With DFT-PBEsol, we obtain for AlGaInP3 in P3m1 ((0001) biaxial strain, ε_∥ = +2%, ε_⊥ = 0) (remark: without LO-TO splitting) a highest phonon wavenumber at q = 0 (without LO–TO splitting) of 421 1/cm.

With PET-OMat-S (machine-learned potential), we obtain for BiCdLi in P4/nmm (remark: without LO-TO splitting) a highest phonon wavenumber at q = 0 (without LO–TO splitting) of 279 1/cm.

Calculations on a freestanding sheet of BiSbSeTe2 (ε_yy = +3.2%, other strain components zero, y in-plane and ⊥ shortest lattice vector) with MACE-MPA-0 (machine-learned potential) (remark: without LO-TO splitting) yield a highest phonon wavenumber at q = 0 (without LO–TO splitting) of 188 1/cm.

In the lab, SrSe (Fm-3m) shows a zone-centre TO phonon of 141 cm⁻¹. With PET-OMat-S (machine-learned potential), we obtain for rock-salt SrSe in Fm-3m (remark: without LO-TO splitting) a highest phonon wavenumber at q = 0 (without LO–TO splitting) of 126 1/cm.

With DFT-PBEsol, we obtain for BeCdSeTe in P3m1 (remark: without LO-TO splitting) a highest phonon wavenumber at q = 0 (without LO–TO splitting) of 502 1/cm.

Calculations on CoFePd2 in Pmmm with EAM (force field) (remark: without LO-TO splitting) yield a highest phonon wavenumber at q = 0 (without LO–TO splitting) of 252 1/cm.

Calculations on CdH6Zr in R-3m with SevenNet-l3i5 (machine-learned potential) (remark: without LO-TO splitting) yield a highest phonon wavenumber at q = 0 (without LO–TO splitting) of 1370 1/cm.

Calculations on V4ZrN5 in R-3m with PET-OMat-S (machine-learned potential) (remark: without LO-TO splitting) yield a highest phonon wavenumber at q = 0 (without LO–TO splitting) of 589 1/cm.

Experiment gives unstrained BaO2 (I4/mmm) a highest zone-centre phonon of 843 cm⁻¹ (powder, Raman). With DFT-PBEsol, we obtain for CaC2-type barium dioxide (biaxially strained by -1.6% in the (100) plane) (remark: without LO-TO splitting) a highest phonon wavenumber at q = 0 (without LO–TO splitting) of 932 1/cm.

With DFT-PBEsol, we obtain for hexagonal lithium zinc antimonide (remark: without LO-TO splitting) a highest phonon wavenumber at q = 0 (without LO–TO splitting) of 265 1/cm.

With DFT-PBE, we obtain for NiAl in P213 (remark: without LO-TO splitting) a highest phonon wavenumber at q = 0 (without LO–TO splitting) of 381 1/cm.

With MACE-MPA-0 (machine-learned potential), we obtain for ordered InP0.5As0.25Sb0.25 in R3m (remark: without LO-TO splitting) a highest phonon wavenumber at q = 0 (without LO–TO splitting) of 304 1/cm.

Calculations on Li2AuGe in F-43m with DFT-PBEsol (remark: without LO-TO splitting) yield a highest phonon wavenumber at q = 0 (without LO–TO splitting) of 387 1/cm.

Calculations on CuAlTe2 (copper aluminium ditelluride) in P3m1 (biaxially strained by -1% in the (0001) plane) with PET-OMAD-S (machine-learned potential) (remark: without LO-TO splitting) yield a highest phonon wavenumber at q = 0 (without LO–TO splitting) of 366 1/cm.

With MACE-MPA-0 (machine-learned potential), we obtain for ordered InGa0.5Al0.5Se3 in R3 (remark: without LO-TO splitting) a highest phonon wavenumber at q = 0 (without LO–TO splitting) of 233 1/cm.

With revPBE, we obtain for Hf2KLaSe6 in P4/mmm (remark: without LO-TO splitting) a highest phonon wavenumber at q = 0 (without LO–TO splitting) of 254 1/cm.

With PBE+D3(BJ), we obtain for Cl2KPPb2 in P-6m2 (external pressure of 2 GPa) (remark: without LO-TO splitting) a highest phonon wavenumber at q = 0 (without LO–TO splitting) of 256 1/cm.

Calculations on a freestanding sheet of ordered Hf0.5Zr0.5SnSe4 (-2.4% in-plane uniaxial strain perpendicular to the shortest lattice vector) with MACE-MPA-0 (machine-learned potential) (remark: without LO-TO splitting) yield a highest phonon wavenumber at q = 0 (without LO–TO splitting) of 209 1/cm.

With SevenNet-0 (machine-learned potential), we obtain for LiBiO3 (lithium bismuthate) in R-3c (remark: without LO-TO splitting) a highest phonon wavenumber at q = 0 (without LO–TO splitting) of 573 1/cm.

With MACE-MPA-0+D3(BJ) (machine-learned potential), we obtain for ordered Ga0.5Al0.5P0.25Sb0.75 in Pm (biaxially strained by +0.75% in the (001) plane) (remark: without LO-TO splitting) a highest phonon wavenumber at q = 0 (without LO–TO splitting) of 401 1/cm.

With DFT-r2SCAN, we obtain for cristobalite-type boron orthophosphate in I-4 (remark: without LO-TO splitting) a highest phonon wavenumber at q = 0 (without LO–TO splitting) of 1128 1/cm.

Calculations on ZrGa3 in I4/mmm with DFT-PBEsol (remark: without LO-TO splitting) yield a highest phonon wavenumber at q = 0 (without LO–TO splitting) of 251 1/cm.

With MACE-MPA-0 (machine-learned potential), we obtain for TiWNbCo9 in P4mm (remark: without LO-TO splitting) a highest phonon wavenumber at q = 0 (without LO–TO splitting) of 276 1/cm.

With PBEsol+D3(BJ), we obtain for GaLi in Fd-3m (remark: without LO-TO splitting) a highest phonon wavenumber at q = 0 (without LO–TO splitting) of 392 1/cm.